Simulation summary

In the lab, BaAg5 (P6/mmm) shows a volume of 22.42 Å³/atom (diffraction). MACE-MPA-0 (machine-learned potential) predicts that BaAg5 (F-43m) has a volume per atom of 23 Å3/atom.